GeSc₂Te₄ (space group No. 166) by rVV10 (remark: without LO-TO splitting) → highest zone-center phonon 232 cm⁻¹
Pb₅SnTe₆ (space group No. 12) by HISS → theoretical smallest direct gap 0.991 eV, hole mass (harmonic mean over directions) 0.107 m_e, shear modulus (Hill average) 28.97 GPa, Young's modulus (Hill average) 71.39 GPa, Poisson's ratio (Hill average) 0.232, longitudinal speed of sound in a polycrystal 3.256 km/s
Ti₂AuC (space group No. 160) by DFT-PBEsol → theoretical band gap 0.00 eV
Al₂Ni₃In (space group No. 166) by DFT (LDA) → volume 13.5 Å³ per atom
Ba₄Au₄BiSb₃ (space group No. 215) by SG4 → formation energy -0.65 eV per atom
Al₅N₄Sb (space group No. 160) by DFT (r2SCAN) → density of states within about 0.2 eV of the Fermi level 0.088 states/eV per atom
ordered MgSe₀.₆Te₀.₄ (space group No. 160) by DFT-PBEsol → elastic constant C13 28.79 GPa, elastic constant C33 68.91 GPa, elastic constant C44 11.26 GPa, Poisson's ratio (Hill average) 0.355, longitudinal speed of sound in a polycrystal 4.117 km/s, transverse speed of sound in a polycrystal 1.951 km/s
Cd2Hg4SeS5 (space group Cm) by GW (G0W0@r2SCAN) → theoretical band gap 0.60 eV
Ag₂CoAl₃ (space group No. 123), fixed Ir₂CoAl₃ cell by HISS → theoretical band gap 0.00 eV
PtZnC₄N₄ (space group No. 132) by vdW-DF3-opt1 → volume 18.9 Å³ per atom
PtCoO2 (space group R-3m), +2.4% biaxial strain in the (0001) plane, other dimensions held by DFT (r2SCAN) → lowest optical phonon at the zone centre (negative if imaginary) 160.9 cm⁻¹
Ag₄SnSb (space group No. 123) by PET-OMat-S (machine-learned potential) (remark: without LO-TO splitting) → highest zone-center phonon 138 cm⁻¹
Hf₂TiZr₆Ag₃ (space group No. 65) by LAK (remark: doubtful: it includes the strain energy of another functional's geometry) → energy of mixing from HfZr2Ag and TiZr2Ag in the P4/mmm structure 6.400 meV/atom
Sr₂CuAgF₈ (space group No. 69) by DFT-PBEsol (remark: doubtful: two programs disagree under PBEsol) → largest spin moment on one atom 0.708 μB, energy of mixing from SrAgF4 and SrCuF4 in the I4/mcm structure -2.837 meV/atom
In₇PAs₅Sb (space group No. 160) by DFT (LDA) (remark: doubtful: it includes the strain energy of another functional's geometry) → formation energy -0.17 eV per atom
VNb₂Pt (space group No. 131) by rSCAN → magnetic moment 0.23 μB per atom
Bi4O7 (space group P-1) by hybrid DFT (HSE06) → volume 15.7 Å³ per atom; vs experimental value: volume = 15.47 Å³/atom (diffraction)
CaAg2S2 (space group I41/amd), on the lattice of SrAg2S2 by hybrid DFT (HSE06) → theoretical band gap 2.95 eV
ordered YAl₀.₅In₀.₅O₃ (space group No. 14), fixed Sc₂AlInO₆ cell by hybrid DFT (HSE06) → theoretical smallest direct gap 6.982 eV
hcp Al (space group No. 194), +0.8% [0001] uniaxial strain by HISS (remark: without LO-TO splitting) → highest zone-center phonon 309 cm⁻¹
ordered Hg₀.₂₅Mg₀.₇₅Se (space group No. 215) by PET-OMat-S (machine-learned potential) → volume 27.9 Å³ per atom
CuAlCOCl₄ (space group No. 2), +0.5% [100] uniaxial strain by PET-OMat-S+D3(BJ) (machine-learned potential) (remark: without LO-TO splitting) → highest zone-center phonon 2123 cm⁻¹
MgZnSe2 (space group R-3m), +1% biaxial strain in the (0001) plane by DFT-PBEsol (remark: without LO-TO splitting) → highest zone-center phonon 264 cm⁻¹
In₃GaAs₃Bi (space group No. 160) by DFT (r2SCAN) → density 6.001 g/cm³, mean distance to the nearest neighbour 2.609 Å, lattice constant a 4.362 Å, lattice constant c 42.72 Å, mean distance from the Bi site to its 4 nearest neighbours 2.756 Å